GFN1-xTB (tight binding) predicts that Ge$_{5}$Si$_{3}$ (P3m1) has an atomic volume of 23.4 A^3/atom.
DFT (PBE) gives NiMn$_{3}$O (P4/mmm) a density of states N(E) averaged over approximately E$_{F}$ ± 0.2 eV of 1.172 states/eV per atom, a spin polarisation near the Fermi level of 30.95 % and a maximum site-projected spin moment of 2.796 Bohr magnetons.
r2SCAN meta-GGA predicts that AuTe2I (Pmma, orthorhombic) (sheared by +3% between the [010] and [100] axes) (remark: doubtful) has a density of states N(E) averaged over approximately E$_{F}$ ± 0.2 eV of 0.101 states/eV per atom.
r2SCAN meta-GGA predicts that an ultrathin sheet of titanium(III) bromide (TiBr$_{3}$) (+0.75% uniaxial strain along a shortest lattice vector) has a CBM depth below vacuum of 5.06 eV.
HSE06@PBE predicts that GaIn$_{5}$P$_{6}$ (P31m) has a theoretical smallest direct gap of 1.243 eV.
DFT-LDA predicts that rock-salt CaO (Fm-3m) has a one-third of the trace of the high-frequency dielectric tensor of 3.879, a long-wavelength refractive index n$_{∞}$ averaged over polarisation directions of 1.970 and an extraordinary minus ordinary refractive index of 0.000. Experimentally, CaO (Fm-3m) has an electronic permittivity of 3.28 (square of refractive index) and a refractive index of 1.837 (lime, cubic, at 589 nm).
DFT (PBEsol) predicts that rubidium copper trifluoride (RbCuF$_{3}$) (Pm-3m) has a bulk modulus B of 83 GPa.
PET-MAD-S 1.6 (machine-learned potential) predicts that ZnBe$_{3}$O$_{4}$ (I-42m) (+1% biaxial strain in the (001) plane) has a total energy per atom referenced to zero strain of 1.284 meV atom⁻¹ and a mean in-plane stress σ$_{∥}$ (positive = tensile) of 2.568 GPa.
DFT (PBE) predicts that GeHf5N8 (I-4) (-0.75% biaxial strain in the (001) plane) has an a-axis length of 7.512 angstrom, a c of 7.359 angstrom, a crystallographic density D$_{x}$ of 8.615 g/cm3, a ⟨d$_{NN}$⟩ of 1.990 angstrom, a distance from hafnium to the closest atom in its first coordination shell of 2.038 angstrom and a longest Hf bond length in the first coordination shell of 2.104 angstrom.
DFT (PBE) gives an ultrathin sheet of yttrium triiodide (YI$_{3}$) an ionization potential (IP) of 6.62 eV.
HSEsol gives Al$_{3}$Y$_{2}$BN$_{6}$ (Cm) (at 1.5 GPa) a theoretical bandgap energy of 3.29 eV.
r2SCAN meta-GGA predicts that Ir$_{2}$Ag$_{3}$LiO$_{6}$ (C2/m) (-1% uniaxial strain along [010]) has a magnetization M of 0.17 μB/atom.
DFT (PBEsol) predicts that L12 CuAu$_{3}$ (+1% uniaxial strain along [001]) has a lowest optical phonon frequency at Γ (imaginary shown as negative) of 85.36 cm⁻¹.
DFT (PBE) predicts that Hf$_{2}$SrPbO$_{6}$ (Amm2) (remark: doubtful: it includes the strain energy of another functional's geometry) has a formation energy from the elements of -3.00 eV per atom.
DFT (PBE) predicts that monoclinic GaInO$_{3}$ (C2/m) has an atomic volume of 12.9 A^3/atom. Experimentally, GaInO3 (P63/mmc) has a volume of 11.42 Å³/atom (diffraction).
PW91 gives PdCoMn$_{2}$ (P4/mmm) (remark: doubtful) a magnetization M of 2.28 μB/atom.